| Compound | Space group | Functional | Volume [Å³ per atom] | experiment |
|---|---|---|---|---|
| Na5AgSb2S6 | Pm | HSE06 hybrid DFT | 25.0 | - |
| cubic Rb$_3$Lu$_2$(AsO$_4$)$_3$ | Ia-3d | r2SCAN meta-GGA | 15.0 | - |
| LiMoTc2 | Fm-3m | r2SCAN meta-GGA | 13.8 | - |
| rhombohedral CaYAgS$_3$ | R3m | r2SCAN meta-GGA | 23.3 | - |
| tetragonal platinum difluoride (PtF$_2$) | P4$_2$/mnm | r2SCAN meta-GGA | 20.8 | - |
| ScZrCd | I4mm | r2SCAN meta-GGA | 22.5 | - |
| rhombohedral LuYBi$_2$O$_6$ | R3 | r2SCAN meta-GGA | 15.6 | - |
| tetragonal LiSn | P4/mmm | DFT (PBEsol) | 20.2 | LiSn (P2/m): volume = 20.53 Å³/atom (diffraction) |
| orthorhombic Y$_3$Tc | Pnma | r2SCAN meta-GGA | 27.1 | - |
| Lu(BF4)F2 | Pca21 | r2SCAN meta-GGA | 13.0 | - |
| tetragonal Ba$_2$NbO$_4$ | I4/mmm | DFT (PBEsol) | 15.7 | - |
| tetragonal LuMn$_2$Si$_2$ | I4/mmm | r2SCAN meta-GGA | 15.2 | - |
| cubic Mg$_2$RhH$_6$ | Fm-3m | r2SCAN meta-GGA | 7.9 | - |
| cubic LuGaF$_6$ | Fm-3m | r2SCAN meta-GGA | 16.1 | - |
| cubic BaNbO$_3$ | - | r2SCANh | 13.7 | volume = 13.18 Å³/atom (diffraction) |
| hexagonal ThIrP | P-6m2 | DFT (PBEsol) | 19.4 | - |
| trigonal YSb$_2$O$_6$ | P-31m | DFT (PBEsol) | 13.5 | - |
| vacancy-ordered double perovskite Rb2PtBr6 | Fm-3m | r2SCAN+rVV10 | 30.8 | - |
| tetragonal Ca$_5$AuGa$_2$ | I4/mcm | r2SCAN meta-GGA | 28.5 | - |
| cesium thorium iodide (Cs2ThI6) | Fm-3m, no. 225 | r2SCAN+rVV10 | 47.3 | - |
| cubic LiBaP | P2$_1$3 | r2SCAN+rVV10 | 26.1 | - |
| cubic Zn$_7$Au$_2$S$_8$ | F-43m | r2SCAN meta-GGA | 20.2 | - |
| rhombohedral BaBiPo$_8$ | R-3m | r2SCAN+rVV10 | 38.4 | - |
| rhombohedral sodium thioarsenate (Na$_3$AsS$_4$) | R3c | r2SCAN meta-GGA | 22.0 | - |